mBJ gives AlNiTlF6 (P312) (+3.6% biaxial strain in the (0001) plane, other dimensions held) a largest atomic spin magnetic moment of 1.882 Bohr magnetons.
HSE06 gives CuPtF6 (P-31c) a largest atomic spin magnetic moment of 0.873 Bohr magnetons.
Experimentally, Bi2MnSr (I4/mmm) has an ordered moment of 3.75 μB (for Mn, at 10 K, by neutron diffraction, on a single crystal). PBEsol predicts that Bi2MnSr (I-4m2) (at 6 GPa) has a largest atomic spin magnetic moment of 3.532 Bohr magnetons.
LDA gives cubic Mn3B7O13Br boracite (spins 120° order) a largest atomic spin magnetic moment of 4.566 Bohr magnetons and a relative total energy (ferromagnetic start = 0) of -3.059 meV per Mn atom.